ScHBrCl in P63mc | r2SCAN+rVV10 | volume: 18.0 Å³/atom
Ba4Zr3TiO12 in P4/mmm | r²SCAN | volume: 14.4 Å³/atom
Ba2NiP in Imm2 | r2SCAN+rVV10 | volume: 35.9 Å³/atom
beta-Mg2V2O7 | r²SCAN | volume: 12.1 Å³/atom; vs experimental value: volume = 12.13 Å³/atom (diffraction)
LuV0.75Mn0.25O3 in Pnma, random substitutional alloy | r2SCAN+U | volume: 11.0 Å³/atom
CuIn3As2Se2 in P-4m2 | r2SCAN+rVV10 | volume: 26.2 Å³/atom
LaV0.75Co0.25O3 in P21/c, random alloy | r2SCAN+U | volume: 12.2 Å³/atom
HfHSeI in R3m | r2SCAN+rVV10 | volume: 20.5 Å³/atom
FeB-type EuCu | r²SCAN | volume: 24.8 Å³/atom
NbS2.25Se0.75 in P21/m, random substitutional alloy | r2SCAN+rVV10 | volume: 19.6 Å³/atom
LuMn4P2 in P42/mnm | r²SCAN | volume: 14.0 Å³/atom
BPAs (As fraction 0.108) in F-43m, random substitutional alloy | r²SCAN | volume: 11.9 Å³/atom